Simulation summary

1. AuAgSn4 [R-3m, no. 166]: PET-OMat-S (machine-learned potential) V/N 26 A^3/atom
2. TaPt3 [Pmmn, no. 59]: OFR2 V/N 15 A^3/atom [experiment: volume = 15.39 Å³/atom (diffraction)]
3. La2Lu2Ge2O [I4/mmm]: DFT (PBEsol) V/N 23 A^3/atom
4. Sc6Ru3Pt2 [Immm, no. 71]: PET-OMat-S (machine-learned potential) V/N 18 A^3/atom
5. Nb4Rh4As3P [Pm, no. 6]: PET-OMat-S (machine-learned potential) V/N 15 A^3/atom
6. Ti5Pb [Cmmm, no. 65]: r2SCAN+SOC V/N 18 A^3/atom
7. LuAlH6 [R-3m, no. 166], at 2 GPa: MACE-MPA-0+D3(BJ) (machine-learned potential) V/N 8 A^3/atom
8. Pt6Mn5Cu [C2/m, no. 12]: MACE-MPA-0 (machine-learned potential) (remark: not the ground state) V/N 15 A^3/atom
9. MgSnBi2 [I-42d, no. 122]: PET-OMAD-S (machine-learned potential) V/N 37 A^3/atom
10. SrAg2Te2 [C2/c]: HSE06 hybrid DFT V/N 32 A^3/atom
11. CuCd2ScTe4 [Aem2, no. 39]: HSE06 hybrid DFT V/N 33 A^3/atom
12. TiTa2Mo5 [I4/mmm, no. 139], -1.6% uniaxial strain along [110]: EAM (force field) V/N 16 A^3/atom
13. Pb3HgSe4 [P1, no. 1]: GFN1-xTB (tight binding) (remark: doubtful) V/N 25 A^3/atom
14. bismuth triselenide [P31c, no. 159]: PET-MAD-S 1.6 (machine-learned potential) V/N 31 A^3/atom [experiment: Bi2Se3 (R-3m): volume = 28.38 Å³/atom (diffraction)]
15. Sc2GeO5 [C2/c], +1% uniaxial strain along [010]: r2SCAN meta-GGA V/N 13 A^3/atom [experiment: unstrained Sc2GeO5 (C2/c): volume = 12.69 Å³/atom (diffraction)]
16. silicon(IV) selenide [C222_1, no. 20]: r2SCAN+D3(BJ) V/N 28 A^3/atom [experiment: SiSe2 (Ibam): volume = 28.28 Å³/atom (diffraction)]
17. LaPdSi2 [Cmcm], +2.25% biaxial strain in the (001) plane: DFT (PBEsol) V/N 20 A^3/atom
18. BaCuPb2 [Cmcm]: vdW-DF-cx V/N 29 A^3/atom
19. manganese monosulfide [P4_2/mnm, no. 136], at 10 GPa: DFT (PBEsol) V/N 16 A^3/atom [experiment: MnS (F-43m) at ambient pressure: volume = 21.95 Å³/atom (diffraction)]
20. LaPtIn4Ga2 [P4/mmm, no. 123], +1.5% biaxial strain in the (001) plane: PET-OMat-S (machine-learned potential) V/N 24 A^3/atom
21. Re4Se3Te5 [Cm]: r2SCAN+rVV10 V/N 23 A^3/atom
22. Fe5Pt6Co [Cmmm, no. 65]: PET-OMat-S (machine-learned potential) V/N 14 A^3/atom
23. carbon dioxide [P4_2/mnm, no. 136], started as P42/mnm: r2SCAN+D3(BJ) V/N 14 A^3/atom [experiment: CO2 (Pa-3): volume = 14.82 Å³/atom (150 K, diffraction)]
24. Ti2CoPd2Si4 [P-3m1, no. 164]: DFT-LDA V/N 15 A^3/atom